Simulation summary

CaTiSiO5 (C2/c), +4.5% biaxial strain in the (100) plane, other dimensions held | rigid-ion Morse (force field) | strain energy 47.05 meV atom⁻¹ | average in-plane normal stress (+ tensile, − compressive) 12.69 GPa
ordered W$_{0.875}$Mo$_{0.125}$ (No. 115), uniaxial [001] strain of +1.6%, laterally clamped | r2SCAN meta-GGA | density of states N(E) averaged over approximately E$_{F}$ ± 0.2 eV 0.299 states/eV per atom
lead titanate (No. 221) | DFT (PBE) | cell volume per atom 12.5 Å³/atom; vs expt.: PbTiO3 (P4mm): volume 12.62 Å³/atom (298 K, diffraction)
manganese zinc oxide MnZnO$_{2}$ (No. 8) | MACE-MPA-0 (machine-learned potential) (remark: doubtful) | Hill shear modulus 31.44 GPa | isotropic Young's modulus in the Voigt–Reuss–Hill (VRH) scheme 86.80 GPa | isotropic Poisson ratio (VRH) 0.381 | polycrystalline longitudinal elastic wave velocity v$_{l}$ 5.838 km s⁻¹ | shear sound speed (polycrystalline) 2.564 km s⁻¹ | elastic Debye temperature θ$_{D}$ 364.5 K